Computed values

r²SCAN+rVV10 gives CdSn5Br12 (space group C2/m, #12) a volume of 33 Å³ per atom.

DFT (r2SCAN) gives Y4P3Se (space group I4/mmm) a volume of 23 Å³ per atom.

r²SCAN+rVV10 gives CH4FMgNa3O7P2 (space group P2_1/m, #11) a volume of 10 Å³ per atom.

DFT (r2SCAN) predicts that SrPd2Ag4 (space group I4/mmm, #139) has a volume of 19 Å³ per atom.

DFT (r2SCAN) predicts that Rb2K3InPb8 (space group R-3m, #166) has a volume of 39 Å³ per atom.

DFT (r2SCAN) gives Pt12CuSn3 (space group P4/mmm, #123) a volume of 16 Å³ per atom.

r²SCAN+U gives La2NiRuO6 (space group R-3, #148) a volume of 12 Å³ per atom. When La2NiRuO6 (P21/c) is measured, the volume is 12.25 Å³/atom (diffraction).

DFT (r2SCAN) gives BaPtGe3 (space group I4mm, #107) a volume of 22 Å³ per atom. In the lab, BaPtGe3 (I4mm) shows a volume of 21.31 Å³/atom (293 K, diffraction).

r²SCAN+U predicts that CaCrF6 (space group R-3, #148) has a volume of 14 Å³ per atom. When it is measured, the volume is 14.54 Å³/atom (diffraction).

DFT (r2SCAN) predicts that SrPd2InGe (space group P4/nmm, #129) has a volume of 21 Å³ per atom.

r²SCAN+rVV10 gives HgSiAsH (space group P3m1) a volume of 22 Å³ per atom.

DFT (r2SCAN) gives SrScF5 (space group Immm, #71) a volume of 17 Å³ per atom.